Calculated properties

## Cd₃O₂S (Cc), (010) facet, 17.0 Å film
DFT-PBEsol results
computed smallest direct gap: 0.478 eV

## Sr₂SiF₈ (C2/m), (001) facet, 8.7 Å film
sX-LDA results
computed smallest direct gap: 7.691 eV

## BiSO₃F (P2₁/m), (110) facet, 7.6 Å film
HSEsol+SOC results
computed smallest direct gap: 3.852 eV

## AsP (C2/m), freestanding sheet, 2 layers
HSE06+D3(BJ) results
computed smallest direct gap: 1.569 eV
experiment: bulk P0.5As0.5 (alloy, Cmce): band gap 0.26 eV (absorption edge from polarised infrared reflection)

## Ga₃AlN₄ (R3m)
optB88-vdW results
computed smallest direct gap: 2.327 eV
experiment: Ga3AlN4 (alloy, P63mc): band gap 3.95 eV (film, 106 nm, 300 K, spectroscopic ellipsometry)

## BaCuAs (P2₁3), (001) facet, 6.6 Å film
mTASK results
computed smallest direct gap: 1.796 eV

## Na₂HfI₆ (R3̄), freestanding sheet, 1 layer
evGW0@r2SCAN results
computed smallest direct gap: 5.660 eV

## Zn₅Se₂Te₃ (Imm2), (100) facet, 8.3 Å film
hybrid DFT (HSE06) results
computed smallest direct gap: 2.725 eV